DFT results

Hf₄ZrS₆Se₄ in P3m1, at a pressure of 2 GPa
functional: HSE06+D3
a-axis lattice constant: 3.638 Å
c lattice constant: 29.25 Å
ρ_calc: 6.505 g/cc
mean nearest-neighbor separation: 2.559 Å
shortest Zr–neighbor distance in the first coordination shell: 2.533 Å
d_max from Zr to its first coordination shell: 2.662 Å

C₂Cl₄N₃P in Cmcm, at a pressure of 2 GPa
functional: HSE06+D3
a-axis lattice constant: 6.789 Å
length of lattice vector b: 12.57 Å
c lattice constant: 8.349 Å
ρ_calc: 2.227 g/cc
mean nearest-neighbor separation: 1.548 Å
shortest P–neighbor distance in the first coordination shell: 1.607 Å

Sb₂STe₂ in Cm, at a pressure of 4.5 GPa
functional: r²SCAN+D3(BJ)
a-axis lattice constant: 14.51 Å
length of lattice vector b: 4.037 Å
c lattice constant: 9.057 Å
ρ_calc: 6.666 g/cc
mean nearest-neighbor separation: 2.712 Å
shortest Te–neighbor distance in the first coordination shell: 2.799 Å

ZnSe in P63mc, -2.4% uniaxial strain along [11-20]
functional: DFT (PBEsol)
a-axis lattice constant: 3.987 Å
c lattice constant: 32.71 Å
ρ_calc: 5.416 g/cc
mean nearest-neighbor separation: 2.427 Å
shortest Se–neighbor distance in the first coordination shell: 2.427 Å
d_max from Se to its first coordination shell: 2.442 Å
measured: unstrained ZnSe (F-43m): density 5.27 g/cm³ (Irtran 4)

Ru3NiAl4 in Cmmm
functional: r2SCAN meta-GGA
a-axis lattice constant: 5.872 Å
length of lattice vector b: 11.74 Å
c lattice constant: 3.001 Å
ρ_calc: 7.542 g/cc
mean nearest-neighbor separation: 2.539 Å
shortest Ni–neighbor distance in the first coordination shell: 2.574 Å

AgGaO₂ in Pna2₁, under biaxial strain of -1% in the (100) plane
functional: r2SCAN meta-GGA
a-axis lattice constant: 5.624 Å
length of lattice vector b: 7.105 Å
c lattice constant: 5.471 Å
ρ_calc: 6.368 g/cc
mean nearest-neighbor separation: 1.962 Å
shortest Ga–neighbor distance in the first coordination shell: 1.841 Å
measured: AgGaO2 (Pna21): a = 5.562, b = 7.147, c = 5.469 Å (synchrotron powder XRD, on the paper's own axes)

Ta₂MoO₈ in Cmm2, at a pressure of 15 GPa
functional: r2SCAN meta-GGA
a-axis lattice constant: 3.710 Å
length of lattice vector b: 20.24 Å
c lattice constant: 3.816 Å
ρ_calc: 6.789 g/cc
mean nearest-neighbor separation: 1.854 Å
shortest Mo–neighbor distance in the first coordination shell: 1.709 Å

PbSn₂ZnTe₄ in P4mm, at a pressure of 8 GPa
functional: r2SCAN meta-GGA
a-axis lattice constant: 4.255 Å
c lattice constant: 11.97 Å
ρ_calc: 7.818 g/cc
mean nearest-neighbor separation: 2.908 Å
shortest Sn–neighbor distance in the first coordination shell: 2.879 Å
d_max from Sn to its first coordination shell: 3.186 Å